Co₂Cu₅ (space group C2/m, No. 12) by HSE06 (remark: doubtful: the cells may be in different spin or electronic states, so their differences needn't come from the stated change) => mean density of states in a window of roughly ±0.2 eV centred on EF 0.283 states/eV per atom, spin polarization around the Fermi energy -23.00 %, maximum atom-resolved spin moment 2.037 μ_B
AgInPt₆ (space group P4/mmm, No. 123), point defect Mg(Ag), 1 out of 4 by HISS => mean density of states in a window of roughly ±0.4 eV centred on EF 0.625 states/eV per atom
Li3SrNb4O12 (space group Im-3), S substituting for O, 1 in 24 by HSE06 => mean density of states in a window of roughly ±0.4 eV centred on EF 0.133 states/eV per atom
AlGaRb₂SSe₃ (space group P1, No. 1) by r2SCAN => V/N 31.3 Å3/atom
Rb2CuCl2Br2 (space group Cmce), (110) surface, 9.8 Å film by HSE06 (remark: doubtful) => calculated energy gap 1.59 eV [measured: bulk Rb2CuCl2Br2 (Cmce): optical gap = 1.88 eV (powder, called the band gap by the source)]
Ga₅IrZr (space group P4/mmm, No. 123) by mBEEF => mean density of states in a window of roughly ±0.4 eV centred on EF 0.356 states/eV per atom
inverse Heusler CoFe₂Ge, point defect Cu(Co), with 25% copper by PBEsol+DMFT => largest long-lived d-shell local moment in the paramagnetic state 2.418 μ_B, largest instantaneous d-shell moment m_inst 2.650 μ_B
NNbZr (110) surface (space group P4/nmm, No. 129), film thickness 9.3 Å by r2SCAN => mean density of states in a window of roughly ±0.2 eV centred on EF 0.558 states/eV per atom